{"compound": "CuSiSb2", "space_group": "P4/mmm", "system": "at 2 GPa", "method": "rSCAN", "V/N [Å³ per atom]": 19.6}
{"compound": "HfZrTi2Se8", "space_group": "No. 25", "method": "DFT-PBE", "remark": "doubtful: it includes the strain energy of another functional's geometry", "E_f [eV atom⁻¹]": -1.08}
{"compound": "α-PbO2-type GeO2", "method": "HSE06@PBE", "computed direct band gap [eV]": 3.124, "experimental value": "GeO2 (rutile, P42/mnm): band gap = 4.68 eV (10 K, optical absorption)"}
{"compound": "As4S4TeSe", "space_group": "Imm2", "system": "+3% uniaxial strain along [100], other dimensions held", "method": "r²SCAN+D3(BJ)", "mean distance to the closest neighbouring atom [angstrom]": 2.339, "minimum first-shell distance around As [angstrom]": 2.265, "longest As bond length in the first coordination shell [angstrom]": 2.511}